Calculated properties

Experimentally, CaIn2S4 (Fd-3m) has a volume of 22.33 Å³/atom (diffraction). With r²SCAN+rVV10, we obtain for calcium indium sulfide (CaIn₂S₄) in I4̄, #82 a volume of 25.2 Å³ per atom.
With HSE06, we obtain for In₂SeS₂ in Fddd, #70 a calculated least direct gap of 1.16 eV and a calculated band gap with spin-orbit coupling of 1.12 eV.
Calculations on Mg₂NiO₃ in C2/m, #12 with r²SCAN+U yield a volume of 9.2 Å³ per atom.
With r²SCAN+rVV10, we obtain for a (213)-oriented surface of Hg₂SnGeAs₄ in I4̄, #82 a surface energy of 0.65 J/m².
With r2SCAN, we obtain for Zr₉Ta₃Pd₃₂Al₁₄ in Cmm2, #35 a volume of 15.9 Å³ per atom.
With r²SCAN+rVV10, we obtain for a (001)-oriented surface of LaB₂C₂ in P4/mbm, #127 a work function of 2.64 eV.
With r²SCAN+U+rVV10, we obtain for Na₂Co₅O₁₀ in P1̄, #2 a bulk modulus of 88 GPa.
With PBEsol, we obtain for Zr5Nb3N8 in Im-3m an energy of formation of -1.65 eV per atom.
Calculations on Mo₃N₂ in P6₃/mcm, #193 with r2SCAN yield an energy of formation of -0.45 eV per atom.
Calculations on VSeS in Imma, #74 with PBEsol yield a volume of 17.4 Å³ per atom.
Experiment gives Ba3Sn2As4 (P21/c) a volume of 32.65 Å³/atom (diffraction). With r²SCAN+rVV10, we obtain for Ba₃Sn₂As₄ in P2₁/c, #14 a volume of 32.8 Å³ per atom.
Calculations on Th₂Ni₃ in Cmcm, #63 with r2SCAN yield an energy of formation of -0.39 eV per atom.
With r2SCAN, we obtain for Mn₂Os₃Si in Immm, #71 (spin polarisation off) an energy of formation of 0.19 eV per atom.
Experiment gives RuSi (P213) a band gap of 0.26 eV (electrical transport). Calculations on RuSi in Cmcm with HSE06 yield a calculated band gap of 0.00 eV.
Calculations on HoBeSi in P6₃/mmc, #194 with r2SCAN yield a density of 6.51 g/cm³, an energy above competing phases of -55 meV/atom and a states at Fermi level of 0.39 per eV per atom.
Calculations on BaSc₂Se₄ in Pmmn, #59 with r2SCAN yield a calculated band gap of 1.50 eV.
With r2SCAN, we obtain for Cd₃Al₇B₁₂ in P31m, #157 an elongation of the equilibrium shape of 1, a flatness of the equilibrium shape of 6.34, a share of the equilibrium shape on its main form of face of 77 %, a mean surface energy of the equilibrium shape of 0.57 J/m², a formation energy of a 5 nm particle of 0.079 eV per atom and a sphericity of the equilibrium shape of 0.56.
Calculations on LiCa2ICl4 in P-1 with r2SCAN yield a density of 2.40 g/cm³, an energy above competing phases of 37 meV/atom and a cohesive energy of 3.90 eV/atom.
With r²SCAN+rVV10, we obtain for Y5Au2Bi in I4/mcm a calculated band gap of 0.00 eV.
With r2SCAN, we obtain for Na15CuSi16O16N16 in P1 an energy above competing phases of 26 meV/atom.
Calculations on CaMg₂₆O₂₇ in Fm3̄m, #225 with r²SCAN+rVV10 yield a volume of 9.4 Å³ per atom.
With PBE0, we obtain for MgSi₂O₅ in Pbcn, #60 an energy of formation of -2.81 eV per atom.
Calculations on Cu2Au2O3 in I41/amd with r2SCAN yield an energy of formation of -0.44 eV per atom.
Calculations on ThPt₃ in Cmcm, #63 with r2SCAN yield a bulk modulus of 176 GPa.
Calculations on a (110)-oriented surface of TiFe₃Co₈Ge₄ in Pm3̄m, #221 with learned potential, on a structure that it relaxed and DFT didn't yield an adsorption energy of H by a learned potential, on a structure that it relaxed and DFT didn't of -0.80 eV, an adsorption energy of N by a learned potential, on a structure that it relaxed and DFT didn't of -0.86 eV and an adsorption energy of NH2 by a learned potential, on a structure that it relaxed and DFT didn't of -0.98 eV.
Calculations on GaAlSe3 in Cmc21 with G₀W₀@r²SCAN (with r²SCAN's spin-orbit coupling added) yield a calculated least direct gap by G0W0 with spin-orbit coupling of 3.07 eV and a calculated excess of the least direct gap over the band gap by G0W0 with spin-orbit coupling of 0.05 eV.
With r²SCAN+rVV10, we obtain for CsNaCuTaTe₂Se₂ in Ama2, #40 a calculated band gap of 1.73 eV.
With G₀W₀@r²SCAN (with r²SCAN's spin-orbit coupling added), we obtain for PbBe2(PO4)2 in P21/c a calculated least direct gap by G0W0 with spin-orbit coupling of 7.06 eV and a calculated excess of the least direct gap over the band gap by G0W0 with spin-orbit coupling of 0.05 eV.
With r²SCAN+U, scaled to measurement, we obtain for defect chalcopyrite ZnGa2S4 in I-4 an energy of Mn²⁺'s emission from r2SCAN+U of 2.16 eV.
Calculations on HgOS in P63 with HSEsol yield a calculated least direct gap of 1.23 eV, a density of 7.39 g/cm³ and an energy above competing phases of 39 meV/atom.
With r2SCAN, we obtain for Mg3Be2Mo2N6 in P-3m1 a volume of 8.8 Å³ per atom.
With r2SCAN, we obtain for a (011̄2)-oriented surface of ZrNbFe₃Rh in R3m, #160 a surface energy of 2.48 J/m².